First-principles data

GeSi3 (P3m1); LDA; cell volume per atom 20.0 Å^3/atom
cubic BaF$_2$ (Fm-3m); PBEsol; Hill-averaged Poisson ratio 0.317; longitudinal sound speed in the polycrystalline material 4.386 km/s; transverse elastic wave velocity in the polycrystal 2.271 km/s; elastic Debye temperature θ$_D$ 282.6 K [experiment: Poisson's ratio 0.303 (295 K, Hill average of single-crystal elastic constants), longitudinal speed of sound 4.35 km/s (fluorite, polycrystal), transverse speed of sound 2.284 km/s (fluorite, 298 K, Hill average, pulse superposition), Debye temperature 280.8 K (fluorite, 298 K, from elastic constants, from room-temperature elastic constants)]
F$_6$NaSb (Fm-3m); PBEsol; calculated minimum vertical band gap 5.242 eV
ringwoodite (Mg$_2$O$_4$Si), +1.6% equibiaxial strain in (001), other strain components zero; PET-MAD-S 1.6 (machine-learned potential); strain energy 6.116 meV/atom; mean biaxial stress (tension positive) 6.297 GPa
2H-Si, +3% equibiaxial strain in (10-10), other strain components zero; GFN1-xTB (tight binding); calculated minimum vertical band gap 0.841 eV [experiment: unstrained Si (phase not stated): smallest direct gap 3.4 eV (4.2 K, at Γ point)]
hcp Sc (P6$_3$/mmc); PBEsol; C$_{13}$ 29.87 GPa; C$_{33}$ 106.0 GPa; C$_{44}$ 32.06 GPa; Hill-averaged Poisson ratio 0.251; longitudinal sound speed in the polycrystalline material 5.713 km/s; transverse elastic wave velocity in the polycrystal 3.293 km/s [experiment: C13 29.4 GPa (single crystal), C33 106.9 GPa (hcp, single crystal, 298 K), C44 27.7 GPa (295 K, measured values compiled by Hearmon), Poisson's ratio 0.268 (single crystal, Hill average of measured single-crystal constants), longitudinal speed of sound 5.57 km/s (polycrystal, transducer transit time), transverse speed of sound 3.07 km/s]
hieratite (F$_6$K$_2$Si), 9 GPa; PET-OMAD-S (machine-learned potential); cell volume per atom 11.7 Å^3/atom [experiment: F6K2Si (Fm-3m) at ambient pressure: volume 14.95 Å³/atom (298 K, diffraction)]
CuNiSn$_2$ (P-3m1); PBE; density of states within about 0.2 eV of the Fermi energy 0.407 states/eV per atom; mean carrier speed at the Fermi energy 8.375 10⁵ m/s
CMoNbSi (P-6m2), constrained to the NbMoAlC lattice; PBEsol; mean nearest-neighbour distance 2.306 Å; average distance from the Si site to its 12 nearest neighbors 2.912 Å
C$_2$HfSi (R3m), +2% strain along the [0001] axis, no transverse cell relaxation; PBEsol (remark: doubtful); electron band mass 0.63 m_0
Ta2CSi (Pmm2); PBEsol; density of states within about 0.2 eV of the Fermi energy 0.554 states/eV per atom; mean carrier speed at the Fermi energy 3.291 10⁵ m/s; polycrystalline shear modulus in the Voigt-Reuss-Hill approximation 88.99 GPa; isotropic Young's modulus in the Voigt–Reuss–Hill (VRH) scheme 233.9 GPa; ħω_p (directional average) 3.928 eV; orientation-averaged ρλ product 13.41 10⁻¹⁶ Ω m²
AlBaGeH (P3m1), 8 GPa; HSE06; calculated minimum vertical band gap 1.793 eV